We ran r2SCAN+rVV10 on tetragonal Br2 Cl4 Rb2 Ru1 (space group I4/mmm) and found that its volume per atom is 27.9 A^3/atom.
We ran r2SCAN+rVV10 on orthorhombic Fr2 P1 Pd1 (space group Amm2) and found that its volume per atom is 35.6 A^3/atom.
When Co3Ir (space group Pmmn) is calculated with r²SCAN, the volume per atom is 11.8 A^3/atom.
We ran r2SCAN+rVV10 on rhombohedral As2 Ca3 (space group R-3c) and found that its volume per atom is 30.7 A^3/atom.
We ran r2SCAN+rVV10 on monoclinic Cu2 Pu1 Te4 Tl2 (space group C2/m) and found that its volume per atom is 29.0 A^3/atom.
When tetragonal In1 Mg2 Rh3 (space group P4/mmm) is calculated with r²SCAN, the volume per atom is 15.3 A^3/atom.
We ran r²SCAN on Ba2Mg4GeSi3 (space group P-4m2) and found that its volume per atom is 24.4 A^3/atom.
In the lab, Co1 O6 Sr3 Zn1 (R-3c) shows a volume of 13.04 Å³/atom (295 K, diffraction). When monoclinic Co1 O6 Sr3 Zn1 (space group C2/c) is calculated with r2SCAN+U, the volume per atom is 12.9 A^3/atom.
Experiment gives Cd1 O1 (Fm-3m) a volume of 12.94 Å³/atom (diffraction). We ran r²SCAN on hexagonal Cd1 O1 (space group P6₃/mmc) and found that its volume per atom is 15.3 A^3/atom.
When HoMnO3 (P63cm) is measured, the volume is 12.43 Å³/atom (diffraction). When h-HoMnO₃ is calculated with r2SCAN+U, the volume per atom is 12.3 A^3/atom.
Experimentally, KTaO3 (Pm-3m) has a volume of 12.69 Å³/atom (298 K, diffraction). We ran r²SCAN on cubic KTaO₃ and found that its volume per atom is 12.7 A^3/atom.
We ran r²SCAN on monoclinic Hg4 In3 Li4 (space group P2/m) and found that its volume per atom is 20.7 A^3/atom.
When tetragonal Ce1 Li2 O2 Pr1 Te2 (space group P4mm) is calculated with r²SCAN, the volume per atom is 21.2 A^3/atom.
Experiment gives Rb2TeCl6 (Fm-3m) a volume of 29.77 Å³/atom (diffraction). When vacancy-ordered double perovskite Rb₂TeCl₆ is calculated with r2SCAN+rVV10, the volume per atom is 29.0 A^3/atom.
We ran r²SCAN on orthorhombic Ba8 Pd1 Pt2 Rh1 (space group Cmmm) and found that its volume per atom is 43.2 A^3/atom.
We ran r²SCAN on orthorhombic Pd2 Rh1 Y5 (space group Pbam) and found that its volume per atom is 24.9 A^3/atom.